Calculated properties

monoclinic Na2Li2Zn2Se3S (Cm, no. 8); DFT-r2SCAN; vL (polycrystal): 4.261 km/s; polycrystalline transverse sound velocity: 2.449 km/s; Debye temperature from elastic wave velocities: 297.5 K
tetragonal AgIn2AsS2 (I-4m2, no. 119); rMGGAC; hole eff. mass (directional harmonic avg.): 0.338 m0
rhombohedral Cu4SnSb (R-3m, no. 166); DFT-r2SCAN (remark: without LO-TO splitting); top zone-centre optical mode: 229 cm⁻¹
monoclinic Au10ZnAg (C2/m, no. 12); DFT-PBEsol; formation energy: -0.06 eV/atom
zinc blende InSb (F-43m, no. 216), under uniaxial strain of +1.2% in the [001] direction; PBE0; calculated VBM–CBM gap: 0.85 eV; vs expt.: unstrained InSb (zincblende, F-43m): band gap 0.18 eV (298 K)
cubic Ti3P (Pm-3n, no. 223); DFT-r2SCAN; mean atomic volume: 14.7 Å³ per atom
PbGe2Si2 (R3m), on the lattice of SnGe2Si2; DFT-HSE06; calculated VBM–CBM gap: 0.00 eV
rhombohedral Mg2Hg2Se3Te (R3m, no. 160), ε_biax = -1% in the (11-20) plane; DFT-r2SCAN; relative change in the (11-20) interplanar spacing: 0.973 %
monoclinic Cd2Hg2SeS3 (C2, no. 5); DFT-PBEsol; Hill shear modulus: 16.06 GPa; VRH Young's modulus: 44.14 GPa; highest Γ-point phonon frequency of the simulation cell: 278.4 cm⁻¹; mixing enthalpy with respect to I-42d CdHgSe2 and I-42d CdHgS2: 2.901 meV/atom; Poisson's ratio (Voigt–Reuss–Hill average): 0.374; vL (polycrystal): 3.520 km/s
CdCN2 (R-3m), -0.5% biaxial strain in the (0001) plane; PET-MAD-S 1.6 (machine-learned potential); energy relative to the unstrained structure: 0.262 meV/atom; direction-averaged in-plane stress σip (positive for tension): -0.641 GPa
orthorhombic Zn3MoN4 (Pmn21, no. 31), ε_biax = -3% in the (001) plane; DFT-r2SCAN; mean atomic volume: 11.6 Å³ per atom; vs expt.: unstrained Zn3MoN4 (Pmn21): volume 12.33 Å³/atom (295 K, diffraction)
rhombohedral Au2GaSb (R3m, no. 160); MACE-MPA-0 (machine-learned potential); bulk modulus K: 70 GPa
trigonal WRe2S5Te (P3m1, no. 156), lattice parameters set to WTa2S5Te values; DFT (LDA); calculated VBM–CBM gap: 0.00 eV
tetragonal Hf2Pd3Ag (P4mm, no. 99), under uniaxial strain of -0.5% in the [001] direction; BEEF-vdW; calculated VBM–CBM gap: 0.00 eV
monoclinic Cu3Au2Sn (C2/m, no. 12); PET-OMAD-S (machine-learned potential); mean atomic volume: 15.2 Å³ per atom
tetragonal Ru2Ga3 (I4/mmm, no. 139), under uniaxial strain of +1.5% in the [100] direction; rev-vdW-DF2; electronic density of states near the Fermi level (within about 0.2 eV): 0.432 states/eV per atom; energy relative to the unstrained structure: 2.001 meV/atom; uniaxial tensile stress (negative in compression): 3.135 GPa
orthorhombic Hf2ZrTiO8 (Cmm2, no. 35), ε_biax = +1.2% in the (001) plane; DFT-HSE06; calculated minimum direct band gap: 4.307 eV; energy relative to the unstrained structure: 4.004 meV/atom; direction-averaged in-plane stress σip (positive for tension): 4.364 GPa
tetragonal ordered Hf0.5Zr2.5As4 (I-4, no. 82); PET-OMAD-S (machine-learned potential); Hill shear modulus: 61.11 GPa; VRH Young's modulus: 157.1 GPa; highest Γ-point phonon frequency of the simulation cell: 216.1 cm⁻¹; mixing enthalpy with respect to I-43d Hf3As4 and I-43d Zr3As4: 0.223 meV/atom; Poisson's ratio (Voigt–Reuss–Hill average): 0.285; vL (polycrystal): 5.117 km/s
monoclinic Ba6S5Te (C2/m, no. 12); DFT-PBEsol (remark: doubtful); me*: 0.41 m0
rhombohedral InGaAl2N4 (R-3m, no. 166); DFT-r2SCAN; lowest optical phonon frequency at Γ (imaginary shown as negative): 119.9 cm⁻¹; average κL at 300 K: 10.89 W/mK; κph(300 K) perpendicular to the c axis: 11.98 W/mK; lattice thermal conductivity in the c direction at 300 K: 8.728 W/mK; Tr(κL)/3 at 300 K with zero isotopic mass variance: 10.93 W/mK
orthorhombic Hg4SSeTe2 (Amm2, no. 38); DFT-r2SCAN; mean atomic volume: 31.5 Å³ per atom
tetragonal HfRh2Zn (I4/mmm, no. 139), lattice parameters set to TaRh2Zn values; DFT-r2SCAN; lowest optical phonon frequency at Γ (imaginary shown as negative): 146.0 cm⁻¹
La3Hg2 (I4/mmm); DFT-PBEsol (remark: without LO-TO splitting); top zone-centre optical mode: 95 cm⁻¹
frankdicksonite (BaF2), under biaxial strain of +1.6% in the (110) plane, other dimensions fixed; DFT-r2SCAN; mean nearest-neighbour distance: 2.699 Å; min. Ba–1NN distance: 2.699 Å; maximum distance from Ba to its first-shell neighbors: 2.716 Å
bcc V; HISS; electronic density of states near the Fermi level (within about 0.4 eV): 1.241 states/eV per atom
orthorhombic ordered Sc0.5Al0.5N (Pmc21, no. 26); rev-vdW-DF2 (remark: doubtful: it relaxed to a cell whose proportions differ from the given one's by over 8%); mean atomic volume: 12.2 Å³ per atom
cubic LiMgAs (F-43m, no. 216); DFT-r2SCAN; length of lattice vector a: 6.155 Å; density ρ: 3.024 g/cc; mean nearest-neighbour distance: 2.665 Å; average distance between Mg and its 4 nearest neighbours: 2.665 Å; vs expt.: a = 6.19 Å (C1_b)
orthorhombic ordered In0.2Al0.8Sb (Imm2, no. 44), under biaxial strain of +3% in the (001) plane, other dimensions fixed; r2SCANh; calculated minimum direct band gap: 1.404 eV
rhombohedral Zn3In2O6 (R3m, no. 160), ε_biax = +3% in the (0001) plane; r2SCAN0; calculated minimum direct band gap: 3.233 eV; energy relative to the unstrained structure: 20.97 meV/atom; direction-averaged in-plane stress σip (positive for tension): 8.440 GPa; vs expt.: unstrained Zn3In2O6 (lamellar, wurtzite-type ZnO slabs interspersed with InO3 lamella, R-3m): band gap 2.6 eV
Ag2GaBTe4 (I-4); vdW-DF3-opt2 (remark: doubtful: it includes the strain energy of another functional's geometry); formation energy: 0.00 eV/atom
tetragonal W5Cu (P4/mmm, no. 123), lattice parameters set to Nb5Cu values; DFT-PBEsol; electronic density of states near the Fermi level (within about 0.2 eV): 0.642 states/eV per atom; orientationally averaged unscreened plasma frequency: 3.826 eV; Drude plasma frequency for light polarized in the basal plane: 3.683 eV; Drude ħω_p (c-axis component): 4.098 eV; ρ × λ (directional average): 13.78 10⁻¹⁶ Ω m²; ab-plane ρ × λ: 15.01 10⁻¹⁶ Ω m²
rhombohedral LaNiCuGa (R3m, no. 160); DFT-HSE06; electronic density of states near the Fermi level (within about 0.2 eV): 0.595 states/eV per atom; Fermi-surface average of vF: 4.554 10⁵ m/s